L11 PtCu (R-3m)
functional: EAM (force field)
volume: 12.8 Å³/atom

Hf4ZrC4N (R3m)
functional: MACE-MPA-0 (machine-learned potential)
volume: 12.5 Å³/atom

Hf4TiN5 (hafnium titanium nitride) (I4/mmm), under biaxial strain of +1% in the (001) plane
functional: CHGNet 0.3.0 (machine-learned potential)
volume: 11.4 Å³/atom

BaPbTi2O6 (barium lead titanium oxide) (Pmm2)
functional: MACE-MPA-0+D3(BJ) (machine-learned potential)
volume: 13.0 Å³/atom

Zr6Ba2BCl17 (I4/m), under biaxial strain of +1.2% in the (110) plane
functional: PET-MAD-S 1.6 (machine-learned potential)
volume: 26.5 Å³/atom
expt.: unstrained Zr6Ba2BCl17 (I4/m): volume = 25.01 Å³/atom (diffraction)

HfZrSn2Se8 (hafnium zirconium tin selenide) (C2), under biaxial strain of -3% in the (010) plane
functional: PBEsol
volume: 29.3 Å³/atom

wurtzite BN
functional: LDA
volume: 5.8 Å³/atom
expt.: BN (F-43m): volume = 5.91 Å³/atom (diffraction)

TiF3 (Pm-3m)
functional: CHGNet 0.3.0 (machine-learned potential)
volume: 15.4 Å³/atom
expt.: TiF3 (R-3c): volume = 14.53 Å³/atom (diffraction)